Computed values

formula  symmetry  case  method  remark  result  observed
rutile TiO₂  P4₂/mnm, no. 136  -  PBEsol  -  lattice constant a 4.595 Å; lattice constant c 2.942 Å; density 4.270 g/cm³; mean distance to the nearest neighbour 1.944 Å; mean distance from Ti to its 6 nearest neighbours 1.955 Å  a = 4.594, c = 2.959 Å (rutile), density 4.1 g/cm³ (rutile, powder)
cubic SrF₂  Fm3̄m, no. 225  (111)-oriented surface, t_film = 10.0 Å  PBEsol+D3(BJ)  -  electron affinity 0.5 eV  -
TiNbSiGe  Cm, no. 8  (010)-oriented surface, t_film = 7.2 Å  r2SCAN  -  surface energy 1.7 J/m²  -
ScFeGe  P31m  neutral Fe vacancy, 27-atom cell  PBE  -  mean outward shift of the defect site's first shell of neighbours 0.010 Å; largest shift of a host atom 0.093 Å  -
Cs₂SiCl₆  Fm3̄m, no. 225  -  AM05  doubtful: it includes the strain energy of another functional's geometry  energy of formation -1.5 eV per atom  -
TiPtSSe₃  C2/m, no. 12  -  rev-vdW-DF2  -  volume 21 Å³ per atom  -
TiPtSi₂  P2₁/m, no. 11  (010)-oriented surface, t_film = 7.4 Å  WC  -  work function 4.5 eV  -
Ga2Al2NAsP2  Pm  -  PBE  -  volume 19 Å³ per atom  -
PdZnAl₆  Pmmm, no. 47  point defect Au_Pd, dopant: Au, 25%  optB88-vdW  -  density of states within about 0.4 eV of the Fermi level 0.337 states/eV per atom  -
ordered W₀.₇₅Mo₀.₂₅Ge₀.₂₅Si₁.₇₅  Pmm2, no. 25  point defect Ge_Si× (site 1 of 5), relative to the pure elements, supercell of 24 atoms  PET-OMat-S (machine-learned potential)  -  defect formation energy 0.7 eV  -
LaFeSi  P4/nmm, no. 129  (100)-oriented surface, t_film = 8.1 Å  PBE  doubtful  work function 2.8 eV  LaFeSi (P4/nmm): work function 3.2 eV (powder)
Cu2ZnGeSe4  I-4  Al substituting for Zn, 1 in 4  LDA  -  substitution energy 0.0 eV  -
ordered TiSi₀.₅Ge₁.₅  P2/c, no. 13  -  BLYP  -  volume 17 Å³ per atom  -
WGeSi  I4mm, no. 107  (100)-oriented surface, t_film = 6.5 Å  PBE  -  work function 4.8 eV  -
In₂S₃  R3̄, no. 148  (112̄0)-oriented surface, t_film = 12.9 Å  PET-OMAD-S+D3(BJ) (machine-learned potential)  -  surface energy 0.7 J/m²  -
BeCl2  P-3m1  sheet, 3 layers  rSCAN  -  ionization potential 8.0 eV  -
VSe₂  P3̄m1, no. 164  2D sheet, 3-layer stack  r2SCAN+D3(BJ)  -  cleavage energy 0.5 J/m²  -
cubic Laves phase SrIr₂  -  point defect Ru_Ir, 1 in every 16 substituted  vdW-DF-cx  doubtful: it includes the strain energy of another functional's geometry  substitution energy 0.8 eV  -
PtTe  R-3m  neutral Pt-on-Te antisite, 28-atom cell, Pt-rich  PET-OMat-S (machine-learned potential)  -  defect formation energy 1.5 eV  -
wurtzite AlP  P63mc  (11-20) surface, 11.7 Å film  LDA  -  ionization potential 5.8 eV  -
HInO2  Pmn21  (100) surface, 4.9 Å film  PBE  doubtful: it includes the strain energy of another functional's geometry  surface energy 1.2 J/m²  -
ordered In₀.₅Ga₀.₅P₀.₅As₀.₅  I2₁2₁2₁, no. 24  point defect P_Ga×, supercell size: 32 atoms  PBE  -  calculated gap between filled and empty levels 0.000 eV  -
BCT-ZnO  -  -  PBEsol+D3(BJ)  -  calculated widest gap near the Fermi level 0.693 eV; calculated gap between filled and empty levels 0.693 eV  ZnO (P63mc): band gap 3.3 eV (298 K)
TiSi₂O₆  C222, no. 21  point defect V_Si×, relative to the pure elements, supercell of 36 atoms  PBE  doubtful  defect formation energy 13.3 eV  -